CaGe2O5 [Pbam], C substituting for O (site 3 of 4), 1 in 20; hybrid DFT (HSE06); calculated width of the largest electronic gap close to E_F: 2.010 eV; calculated highest occupied to lowest unoccupied eigenvalue gap: 2.010 eV
AuAg2Sn [I-4m2, No. 119], In substitutional on Ag (InAg) (site 1 of 2), 1 out of 16; DFT (r2SCAN) (remark: doubtful); substitution energy E_sub: 0.61 eV
(110) HfZrAuAg surface [P4mm, No. 99], 4.9 Å thick film; SCAN+rVV10; N(E) within ~0.2 eV of E_F: 0.934 states/eV per atom
(10-10) Y2ZrN3 surface [P-3m1, No. 164], 8.7 Å thick film; hybrid DFT (HSE06); calculated bandgap: 0.00 eV
Al2Se5 [C2/m, No. 12], 2D sheet, N = 2 layers; N12-SX; calculated minimum direct energy gap: 2.496 eV
(100) ordered Rb0.5K0.5SbS2 surface [C2, No. 5], 7.6 Å thick film; HISS; calculated bandgap: 2.93 eV
CaYO2Cl [C2/m, No. 12]; TM; electron effective mass m*: 0.45 m₀
BaNiO2, film with its surfaces parallel to the (100) planes, ~14 Å thick, outermost O replaced by S; DFT (PBEsol); average nearest-neighbor distance ⟨d_NN⟩: 2.099 Å; thickness between the outermost atoms: 14.52 Å; nearest-neighbor distance between a substituted site and the rest of the film: 2.116 Å
Nb4TaIr11 [P4/mmm], middle pair; hybrid DFT (HSE06); N(E) within ~0.4 eV of E_F: 0.376 states/eV per atom
V2Pt [I4/mmm]; PBEsol+DMFT; max. long-lived d moment (PM state): 0.315 Bohr magnetons; maximum short-time (τ = 0) d-shell moment: 1.933 Bohr magnetons; mass enhancement factor: 1.355
(001) GaAl2PAs2 surface [Immm, No. 71], 11.3 Å thick film; DFT (r2SCAN); work function φ: 4.67 eV
TiV2Se6 [C2/m, No. 12], 2D sheet, 1L; r²SCAN+D3(BJ); magnetic moment per atom: 0.26 μ_B/atom
Li4OsH6 [R-3c, No. 167], neutral Os vacancy defect (VOs), 44-atom supercell, elemental reference states; LAK (remark: doubtful: it includes the strain energy of another functional's geometry); formation enthalpy: 5.56 eV
(110) BaScTe3 surface [C2/m, No. 12], 11.0 Å thick film; DFT (PBEsol); VBM depth below vacuum: 4.11 eV
Mo5Al [C2/m, No. 12]; HISS; N(E) within ~0.4 eV of E_F: 0.400 states/eV per atom
(11-20) ordered Cd0.2Zn0.8S0.4Se0.6 surface [R3m, No. 160], 6.0 Å thick film; DFT (r2SCAN); γ_surf: 0.46 J/m2
Ca3LaSn12 [P4/mmm, No. 123], neutral Sn vacancy defect (VSn) (site 1 of 5), supercell of 32 atoms; DFT (r2SCAN); average outward displacement of the defect's nearest neighbors: -0.039 Å; maximum change in position of a host atom: 0.220 Å
La6As2SbBi3 [C2/m]; BEEF-vdW (remark: doubtful: it includes the strain energy of another functional's geometry); ΔE_f: -1.22 eV per atom
(11-20) NiCu3Al surface [R3m, No. 160], 6.5 Å thick film; DFT (PBEsol); γ_surf: 1.68 J/m2
NbRh [P4/mmm], Cu substituting for Rh, 1 in 16; DFT (r2SCAN) (remark: doubtful); substitution energy E_sub: 0.95 eV
CsRbLiDyBr6 [Pmmm]; DFT (PBEsol); ΔE_f: -1.89 eV per atom
TaSn4Se10 [P-3m1, No. 164], Te substitutional on Se (TeSe) (site 2 of 5), 1 out of 30; r²SCAN-L (remark: doubtful: it includes the strain energy of another functional's geometry); substitution energy E_sub: 0.58 eV
FeCu3Sb4Te4 [Pm]; DFT (PBEsol) (remark: not the ground state); enthalpy of mixing ΔH_mix from the Pnma end members CuSbTe and FeSbTe: 0.220 meV/atom; Poisson's ratio (Hill): 0.336; speed of sound (longitudinal, polycrystalline): 3.510 km/s; speed of sound (shear waves, polycrystal): 1.745 km/s; Debye temperature derived from elastic moduli: 193.0 K
(100) Ge5Si surface [P21/m, No. 11], H-terminated 13.8 Å slab; MS1; calculated bandgap: 1.18 eV
AgNCO [Cmcm, No. 63]; LDA+U; calculated width of the largest electronic gap close to E_F: 1.834 eV; calculated highest occupied to lowest unoccupied eigenvalue gap: 1.834 eV [lab value: optical gap = 4.0 eV (optical)]
(010) Zr2CoNi surface [P21/m, No. 11], 8.0 Å thick film; DFT (PBEsol); work function φ: 4.06 eV
(10-10) FeCo3Pd2 surface [P-3m1, No. 164], 4.5 Å thick film; PBEsol+DMFT; calculated bandgap: 0.00 eV
cubic ZrV2O7 [Pa-3, No. 205], La substitutional on Zr (La_Zr), 1 out of 4; MS0 (remark: doubtful: it includes the strain energy of another functional's geometry); substitution energy E_sub: 2.70 eV
(10-10) Y3AuAl3Si2 surface [P-62m, No. 189], 12.0 Å thick film; hybrid DFT (HSE06); work function φ: 2.84 eV
Se [Pm-3m, No. 221]; DFT (PBEsol); N(E) within ~0.4 eV of E_F: 0.501 states/eV per atom
PtAgCu2 [P4/mmm, No. 123]; HISS; calculated bandgap: 0.00 eV
BeZnTeS [Cm, No. 8]; DFT (r2SCAN) (remark: doubtful); directional harmonic mean hole mass ⟨1/m_h*⟩⁻¹: 0.339 m₀